cubic OSSn in P213, (001) surface plane, 8.6 Å thick by MACE-MPA-0 (machine-learned potential) -> surface energy 0.74 J/m²
orthorhombic Si4Ti3V in Pmmm, Mn replacing Ti (site 2 of 3), doped with 16.7% manganese by DFT (LDA) (remark: doubtful) -> net spin moment of the cell 0.986 μB
monoclinic ordered In0.75Ga0.25N in Cm, (010) surface plane, 8.6 Å thick by DFT-PBEsol -> calculated band gap 0.56 eV
orthorhombic dinickel silicide by DFT-PBEsol -> density of states within about 0.4 eV of the Fermi level 0.419 states/eV per atom
orthorhombic manganese selenate (MnSeO4) in Cmcm, neutral Mn-on-Se antisite, 36-atom simulation cell by B3LYP (remark: not the ground state) -> calculated widest gap near the Fermi level 1.409 eV, calculated gap between filled and empty levels 0.715 eV, net spin moment of the cell 31 μB, largest spin moment on one atom 3.989 μB
rhombohedral sodium bismuth sulfide (NaBiS2) in R-3m by DFT-PBE -> mean electronic relative permittivity 8.327, long-wavelength refractive index (mean over directions) 2.886
trigonal C3NbSi2 in P3m1, (11-20) surface plane, 7.9 Å thick by DFT-PBEsol -> mean distance to the nearest neighbour 1.872 Å, distance between the film's outermost nuclei 6.505 Å, shortest distance between two atoms 1.787 Å
trigonal C2NTa6 in P312, neutral C vacancy (site 2 of 2), 27-atom simulation cell by DFT-PBE -> mean outward shift of the defect site's first shell of neighbours 0.010 Å, largest shift of a host atom 0.034 Å
MnCo in P-6m2, (11-20) surface, 4.9 Å film by DFT-PBEsol (remark: doubtful) -> mean distance to the nearest neighbour 2.294 Å, distance between the film's outermost nuclei 3.440 Å, shortest distance between two atoms 2.278 Å
orthorhombic Ag2Cl3Cs2I3 in Fmm2 by DFT-PBE (remark: doubtful: the gap is so narrow that the bands may be inverted) -> hole mass (harmonic mean over directions) 0.265 m_e
MgO in Fm-3m, (001) surface, 17.0 Å film by DFT-PBE -> ionization energy 5.23 eV; vs expt.: MgO (Fm-3m): ionisation energy = 6.7 eV (MIES)
In6Se5S in Cm by PET-OMat-S+D3(BJ) (machine-learned potential) -> lowest optical phonon at the zone centre (negative if imaginary) 25.23 cm⁻¹
orthorhombic AlAs2Ga3N2 in Fmm2 by DFT-PBEsol -> volume 16.2 Å³ per atom
tetragonal BrHgI in P-4m2 by RPBE+D3 -> calculated widest gap near the Fermi level 1.056 eV, calculated gap between filled and empty levels 1.056 eV; vs expt.: BrHgI (alloy, Cmc21): band gap = 2.7 eV (approximate absorption edge from UV-vis diffuse reflectance)
magnesium selenide (MgSe), (11-20) film, ~8 Å thick, outermost Se replaced by Te by r2SCAN+rVV10 -> electron affinity 3.11 eV
monoclinic GaIn5Se3Te3 in Cm by PBE+D3(BJ) -> calculated smallest direct gap 0.226 eV